Simulation summary

Task: estimate the HSE06 result for tetragonal Ca$_{3}$Se$_{4}$Sn [P4/mmm] (at 1 GPa).
Answer: theoretical minimum vertical band gap 0.666 eV

In experiments on unstrained Ge (4-layer polytype, P63/mmc), the highest zone-centre phonon is 299 cm⁻¹ (powder, Raman).
Task: estimate the optB88-vdW result for hexagonal-diamond Ge [P6$_{3}$/mmc] (uniaxial [1$\bar{1}$00] strain of +2%, laterally clamped) (remark: without LO-TO splitting).
Answer: highest Γ-point phonon frequency 267 cm-1